First-principles data

Within PBE+D3, an Ag atom occupying a Ge lattice site in α-PbO2-type GeO2 (#60) (25% Ag) (remark: doubtful: the moment doesn't fit the electron count, so bands are partly filled on this k-mesh) is found to have a calculated width of the largest electronic gap close to EF of 1.127 eV and a calculated gap between the highest occupied and lowest unoccupied levels of 0.000 eV. In the lab, undoped GeO2 (rutile, P42/mnm) shows a band gap of 4.68 eV.

Within PBEsol+U, Ti substituting for Sc in ScAlO3 (R3m) (1 in 7) is found to have a calculated width of the largest electronic gap close to EF of 2.148 eV and a calculated gap between the highest occupied and lowest unoccupied levels of 1.839 eV.

Within PBE+D3(BJ), a neutral As vacancy defect in orthorhombic CuK2As (#63) (32-atom cell) (remark: doubtful: the moment doesn't fit the electron count, so bands are partly filled on this k-mesh) is found to have a calculated width of the largest electronic gap close to EF of 0.659 eV and a calculated gap between the highest occupied and lowest unoccupied levels of 0.000 eV.

A Sb atom occupying a Cd lattice site (site 2 of 4) in trigonal Cd4Mg2Se3Te3 (#156) (1 in 12) was studied in r²SCAN, where its calculated width of the largest electronic gap close to EF equals 1.067 eV and its calculated gap between the highest occupied and lowest unoccupied levels equals 0.060 eV.

orthorhombic ordered W0.75Mo0.25S2 (#25) was studied in optB88-vdW, where its calculated width of the largest electronic gap close to EF equals 0.815 eV and its calculated gap between the highest occupied and lowest unoccupied levels equals 0.815 eV. When W0.75Mo0.25S2 (alloy, P63/mmc) is measured, the band gap is 2.27 eV (1 layer, 300 K, scanning tunnelling spectroscopy).

A neutral Si-on-Ge antisite (4-fold site) in cubic ordered Ge2.5Si0.5N4 (#216) (28-atom cell) was studied in HSE06@PBE, where its calculated width of the largest electronic gap close to EF equals 2.836 eV and its calculated gap between the highest occupied and lowest unoccupied levels equals 2.836 eV.

cubic perovskite ZrBaO3 was studied in PBE+U, where its calculated width of the largest electronic gap close to EF equals 3.144 eV and its calculated gap between the highest occupied and lowest unoccupied levels equals 3.144 eV. When ZrBaO3 (Pm-3m) is measured, the band gap is 5.1 eV (powder, UV-vis diffuse reflectance).

Within GGA-PBEsol, a Nb atom occupying a Ta lattice site in tetragonal TaK3O8 (#121) (1 in 4) is found to have a calculated width of the largest electronic gap close to EF of 3.001 eV and a calculated gap between the highest occupied and lowest unoccupied levels of 3.001 eV.

A neutral Te-on-Se antisite (site 1 of 4) in monoclinic Mo4S3Se4Te (#6) (24-atom cell) was studied in HSE06@PBE, where its calculated width of the largest electronic gap close to EF equals 1.082 eV and its calculated gap between the highest occupied and lowest unoccupied levels equals 1.082 eV.

A Cl atom occupying an O lattice site (site 2 of 2) in tetragonal Ti2CaSrO6 (#121) (16.7% Cl) was studied in GGA-PBE, where its calculated width of the largest electronic gap close to EF equals 2.208 eV and its calculated gap between the highest occupied and lowest unoccupied levels equals 0.000 eV.

Within PBE0@PBE, a neutral Sn-on-S antisite (next to 2 Sn and 1 Zr) in orthorhombic SnZrS4 (#74) (24-atom cell) is found to have a calculated width of the largest electronic gap close to EF of 1.833 eV and a calculated gap between the highest occupied and lowest unoccupied levels of 1.833 eV.

Within r²SCAN, a Mg atom occupying a Cd lattice site (site 3 of 4) in rhombohedral Cd6SSe5 (#146) (1 in 12) is found to have a calculated width of the largest electronic gap close to EF of 1.319 eV and a calculated gap between the highest occupied and lowest unoccupied levels of 1.319 eV.

Within HSE, Sn3GeO8 (Cmmm) is found to have a calculated width of the largest electronic gap close to EF of 2.660 eV and a calculated gap between the highest occupied and lowest unoccupied levels of 2.660 eV.

Within r2SCANh, a N atom occupying a C lattice site (site 2 of 3) in 6H-SiC (4.17% N) (remark: doubtful) is found to have a calculated width of the largest electronic gap close to EF of 1.917 eV, a net spin magnetic moment per cell of 0.500 μB and a maximum local spin moment of 0.009 μB. When undoped SiC (6H, P63mc) is measured, the band gap is 3.0 eV (300 K, indirect).

Within RPBE, a neutral Si-on-Ge antisite (site 7 of 9) in Ge9Si5 (Cm) (42-atom cell) is found to have a calculated width of the largest electronic gap close to EF of 0.512 eV and a calculated gap between the highest occupied and lowest unoccupied levels of 0.512 eV.

Within B3LYP, P substituting for As in In2GaAsSb2 (Pmn21) (1 in 4) (remark: doubtful) is found to have a calculated width of the largest electronic gap close to EF of 0.202 eV and a calculated gap between the highest occupied and lowest unoccupied levels of 0.202 eV.